[r2SCAN+rVV10] tungsten dioxide in #194: computed lowest direct bandgap = 1.77 eV
[HSE06] Mn₂Ba₂O₅ in #5: computed lowest direct bandgap = 2.87 eV, computed band gap with SOC = 2.86 eV
[r2SCAN] GaHfHO3 in Pbca: computed lowest direct bandgap = 5.17 eV
[r2SCAN+rVV10] GaHgTeSeI in #8: computed lowest direct bandgap = 1.48 eV
[r2SCAN+U] TiHfAuO₅ in #59: computed lowest direct bandgap = 0.64 eV
[r2SCAN+U] VO2(M1) in P21/c: computed lowest direct bandgap = 0.72 eV
[r2SCANh] distorted perovskite calcium hafnium sulfide: computed lowest direct bandgap = 2.38 eV, computed band gap with SOC = 2.33 eV, density = 4.79 g/cm3, formation energy with respect to competing phases = 34 meV/atom
[HSE06] RhVO4 in I41md: computed lowest direct bandgap = 1.38 eV
[r2SCAN] MoHfZnO₆ in #14: computed lowest direct bandgap = 2.79 eV
[r2SCAN+rVV10] Mg₂La₂Te₅ in #115: computed lowest direct bandgap = 0.66 eV
[HSE06] Ir₂Ni₂Ca₃SrO₁₂ in #34: computed lowest direct bandgap = 1.83 eV
[HSE06] K4Ti2NH2OF15 in P1: computed lowest direct bandgap = 4.88 eV
[r2SCAN] Y₂Ca₂O₅ in #166: computed lowest direct bandgap = 4.97 eV
[HSE06] NaInSnO4 in Pnma: computed lowest direct bandgap = 2.83 eV, density = 6.12 g/cm3
[HSE06] HgLi₂O₂ in #166: computed lowest direct bandgap = 3.79 eV
[HSE06] orthorhombic CuSrO₂: computed lowest direct bandgap = 3.49 eV; vs lab value: optical gap = 1.42 eV (roughly, for light polarised along the Cu–O chains, at 300 K, by optical absorption and photoreflectance, on a single crystal)